First-principles data

According to r2SCAN meta-GGA, the Te_Cl defect (site 1 of 2) in Rb4HCl3 [Cmmm, No. 65] (site fraction 1/12) has a computed width of the largest electronic gap close to EF of 3.470 eV and a computed occupied-unoccupied gap of 0.368 eV.
According to GW (G₀W₀@r2SCAN), a vanadium-for-Se substitution (site 2 of 2) in beta-SeO2 [Pmc2_1, No. 26] (site fraction 1/8) has a computed width of the largest electronic gap close to EF of 3.307 eV and a computed occupied-unoccupied gap of 3.307 eV.
At the r2SCAN+D3(BJ) level, Sn4PtS10 [P-3m1, No. 164] shows a computed width of the largest electronic gap close to EF of 1.090 eV and a computed occupied-unoccupied gap of 1.090 eV.
According to HISS, Ga substituting for Mg (site 2 of 2) in β-MgMoO4 [C2/m] (25% Ga) has a computed width of the largest electronic gap close to EF of 3.080 eV, a computed occupied-unoccupied gap of 2.387 eV and a net spin magnetisation per cell of 1 Bohr magnetons. Experimentally, undoped MgMoO4 (C2/m) has a band gap of 4.97 eV (single crystal, optical absorption edge).